Computed values

PBEsol predicts that chalcopyrite zinc silicon nitride (at a pressure of 5 GPa) has a volume per atom of 10.0 Å³/atom.
vdW-DF3-opt1 predicts that CsRbSr2As2 (P4mm, No. 99) has an enthalpy of formation of -0.89 eV per atom.
HSE06 predicts that TlHfS2Cl (P2_1/m, No. 11) (-1.5% uniaxial deformation along [010]) has a computed band-gap energy of 2.18 eV.
MACE-MPA-0 (machine-learned potential) predicts that SrCd2Ge2 (I4/mmm, No. 139) has an enthalpy of formation of -0.33 eV per atom.
r2SCAN gives sodium hexachlorotitanate (P-3m1, No. 164) (remark: doubtful: two programs disagree under PBEsol) a volume per atom of 26.5 Å³/atom.
r2SCAN predicts that Pb2Cd2S3Te (Pm, No. 6) has a volume per atom of 30.3 Å³/atom.
LAK gives Mg3Pd2CuGa3 (P-62m) an electronic density of states near the Fermi level (within about 0.2 eV) of 0.329 states/eV per atom.
LDA predicts that HfV2InC (P4/mmm, No. 123) has a computed band-gap energy of 0.00 eV.
PBEsol gives TaMoAs2 (Imm2, No. 44) ((100) plane strained biaxially by +2%, remaining dimensions unchanged) an electronic density of states near the Fermi level (within about 0.2 eV) of 0.386 states/eV per atom, a mean Fermi speed of 4.442 10⁵ m/s, an orientationally averaged unscreened plasma frequency of 3.544 eV, a mean ρ0 × λ over crystal directions of 18.88 10⁻¹⁶ Ω m², an elastic strain energy of 16.91 meV/atom and a half-trace of the in-plane stress tensor (compression negative) of 7.853 GPa.
In experiments on TaO (Fm-3m), the volume is 10.81 Å³/atom (diffraction). r2SCAN predicts that tantalum monoxide (P4/nmm, No. 129) has a volume per atom of 11.5 Å³/atom.
N12 gives Sn6STe5 (P-3m1) (remark: without LO-TO splitting) a top zone-centre optical mode of 181 cm^-1.
PBEsol predicts that WTaNbRu3 (P4mm) has a volume per atom of 15.3 Å³/atom.
As measured, Na3P (Na3As type, P63/mmc) has a formation enthalpy of -32 kcal/mol. r2SCAN predicts that sodium phosphide (P6/mmm, No. 191) has an enthalpy of formation of -0.40 eV per atom.
PBEsol predicts that In4GeO8 (C2/m) has a Debye characteristic temperature from elastic data of 353.3 K.
PBEsol gives CaMgZnAl (F-43m) a volume per atom of 20.6 Å³/atom.
PBEsol predicts that Al2Ga2GeSb2Te (C2) has a bulk modulus K of 52 GPa.
PBEsol predicts that ScMgAl (Imma, No. 74) has an enthalpy of formation of -0.20 eV per atom.
LDA gives B1 zinc oxide (+1% uniaxial deformation along [001]) an elastic strain energy of 0.445 meV/atom and an applied uniaxial stress (σ > 0 for tension) of 1.511 GPa.
rVV10 gives In3Te4 (R-3m, No. 166) (+1.5% uniaxial deformation along [1-100]) (remark: without LO-TO splitting) a top zone-centre optical mode of 136 cm^-1.
WC gives BaSrAl2Ga2O8 (P-3, No. 147) ((0001) plane strained biaxially by +1%, remaining dimensions unchanged) an elastic strain energy of 2.278 meV/atom and a half-trace of the in-plane stress tensor (compression negative) of 2.528 GPa.
LDA predicts that KGaSnS4 (I-4) has a lowest q = 0 optical phonon frequency ν_opt (minus sign if imaginary) of 69.43 cm^-1.
PBEsol gives CaPtAs2O8 (C2/m, No. 12) ((001) plane strained biaxially by +2%, remaining dimensions unchanged) a lowest q = 0 optical phonon frequency ν_opt (minus sign if imaginary) of 75.32 cm^-1, a mean high-frequency relative permittivity of 4.309 and a n_avg (long-wavelength limit, mean over directions) of 2.076.
HSE06 gives Zr2VC2N (P-3m1, No. 164) (remark: doubtful: it includes the strain energy of another functional's geometry) an enthalpy of formation of -1.12 eV per atom.
optB88-vdW predicts that Y2ScPt6Pd3 (C2/m, No. 12) has a volume per atom of 17.1 Å³/atom.
PBEsol predicts that Mg4CdS5 (I-4m2, No. 119) has an electron band mass of 0.24 mₑ.
r²SCAN+D3(BJ)-ATM+SOC predicts that Zr4CN2 (I-4m2, No. 119) has an electronic density of states near the Fermi level (within about 0.2 eV) of 0.599 states/eV per atom.
PET-OMAD-S (machine-learned potential) gives In2GaAlO6 (P-6m2, No. 187) a bulk modulus K of 184 GPa.
r2SCAN gives Zn2Ga3AlO8 (R-3m, No. 166) a cell length a of 5.862 Å, a c-axis length of 14.24 Å, a density of 5.817 g/cm3, a mean nearest-neighbor separation of 1.947 Å, a shortest Zn–neighbor distance in the first coordination shell of 1.959 Å and a largest Zn–ligand distance in the first coordination shell of 1.969 Å.
HSE06+D3(BJ) gives SrCdAsI (R-3m, No. 166) a bulk modulus K of 31 GPa.
HSE06 predicts that Tl2PbI4 (C2/m, No. 12) has an average of the 12 shortest interatomic distances from the Tl site of 4.065 Å.
AM05 predicts that Ca2ScTaO6 (I4/m, No. 87) (remark: without LO-TO splitting) has a top zone-centre optical mode of 846 cm^-1.
PBEsol predicts that ScPdCu4 (F-43m) has an electronic density of states near the Fermi level (within about 0.4 eV) of 0.537 states/eV per atom, a VRH shear modulus G of 61.86 GPa, a VRH-averaged elastic modulus E of 163.6 GPa, an elastic constant C11 of 236.7 GPa, an elastic constant C12 of 111.1 GPa and an elastic constant C44 of 61.26 GPa.